Q: What does r²SCAN give for ordered Ga0.8Al0.2P0.2Sb0.8 in Cm?
A: The unit cell dimension a is 7.367 angstrom, the b is 4.256 angstrom, the c is 17.55 angstrom, the mass per unit volume is 5.022 g/cm^3, the mean NN distance is 2.566 angstrom and the P–neighbour distance averaged over the 4 closest atoms is 2.497 angstrom.

Task: estimate the HSE06 result for Sr2MgTeO6 in C2/m.
Answer: unit cell dimension a 9.685 angstrom, b 5.593 angstrom and c 5.626 angstrom

Q: What does r²SCAN give for SnAu4Y in P4/mmm?
A: The unit cell dimension a is 3.707 angstrom and the c is 8.964 angstrom.

Q: What does r²SCAN give for Ga5Ge in Cmmm?
A: The unit cell dimension a is 4.788 angstrom, the b is 11.75 angstrom, the c is 3.872 angstrom, the mass per unit volume is 6.422 g/cm^3, the mean NN distance is 2.752 angstrom and the smallest interatomic separation is 2.749 angstrom.

Task: estimate the r²SCAN result for Ca2Ir2Al3 in C2/m.
Answer: unit cell dimension a 10.77 angstrom, b 4.029 angstrom, c 7.256 angstrom, mass per unit volume 6.499 g/cm^3, mean NN distance 2.650 angstrom and β (conventional cell) 117.7 degrees

Task: estimate the r²SCAN result for Ag2CO3 in P21/m.
Answer: unit cell dimension a 3.180 angstrom, b 9.643 angstrom, c 4.903 angstrom and β (conventional cell) 93.59 degrees
In experiments on Ag2CO3 (P21/m), a = 4.852, b = 9.553, c = 3.255 Å (diffraction structure refinement, on the paper's own axes).

Task: estimate the r²SCAN result for BiFeO4 in Cmmm.
Answer: unit cell dimension a 6.630 angstrom, b 6.787 angstrom, c 3.228 angstrom, mass per unit volume 7.520 g/cm^3, mean NN distance 2.030 angstrom and Bi–neighbour distance averaged over the 6 closest atoms 2.110 angstrom

Task: estimate the r²SCAN+D3(BJ) result for Bi replacing Se (BiSe) (site 3 of 4) in 4Ha-tantalum(IV) selenide (1 of 24 replaced).
Answer: unit cell dimension a 3.440 angstrom, c 25.94 angstrom, mean dopant-site bond length (CN = 3) 3.018 angstrom and lattice volume change on a per-atom basis 0.750 %

Task: estimate the r²SCAN result for Ga6NbTi in P4/mmm.
Answer: unit cell dimension a 3.770 angstrom and c 8.750 angstrom

Q: What does GGA-PBEsol give for Os2NpSi2 in I4/mmm?
A: The unit cell dimension a is 4.108 angstrom, the c is 9.620 angstrom, the mass per unit volume is 13.78 g/cm^3, the mean NN distance is 2.536 angstrom and the smallest interatomic separation is 2.384 angstrom.

Task: estimate the r²SCAN result for Al replacing Zn (AlZn) (next to 12 Ni, 1 Zn and 3 Zr) in Zn3Ni8Zr in P3m1 (1 of 9 replaced).
Answer: unit cell dimension a 4.705 angstrom, c 7.655 angstrom, mean dopant-site bond length (CN = 16) 2.801 angstrom and lattice volume change on a per-atom basis 0.116 %

Q: What does r²SCAN+rVV10 give for palladium monotelluride in R-3m?
A: The unit cell dimension a is 4.007 angstrom and the c is 19.55 angstrom.